1. antifluorite Li<sub>2</sub>S in Fm-3m: PBEsol cell volume per atom 15 Å³ per atom; vs measured: volume 15.62 Å³/atom (diffraction)
2. HfAl<sub>2</sub>CaO<sub>6</sub> in Imm2, uniaxial strain ε = +1.2% along [100]: PBEsol cell volume per atom 10 Å³ per atom
3. PbCuBaO<sub>4</sub> in I4mm, (100) biaxial strain, ε = +2.25%: PBEsol cell volume per atom 14 Å³ per atom
4. Sc<sub>3</sub>In<sub>2</sub>N<sub>5</sub> in R-3m: PBEsol cell volume per atom 12 Å³ per atom
5. ZnO in P42/mnm, -1.5% uniaxial strain along [100]: PET-OMat-S (machine-learned potential) cell volume per atom 13 Å³ per atom; vs measured: unstrained ZnO (P63mc): volume 11.90 Å³/atom (298 K, diffraction)
6. Ti<sub>2</sub>HfPb<sub>3</sub>O<sub>9</sub> in Cmmm, under an applied pressure of 8 GPa: LDA cell volume per atom 12 Å³ per atom
7. Ti<sub>3</sub>ZrSi<sub>4</sub> in Pm, (001) biaxial strain, ε = -1%: PBE cell volume per atom 16 Å³ per atom
8. Al<sub>6</sub>Cu<sub>3</sub>IrRu<sub>4</sub> in Amm2, (001) biaxial strain, ε = +0.5%: r2SCAN cell volume per atom 13 Å³ per atom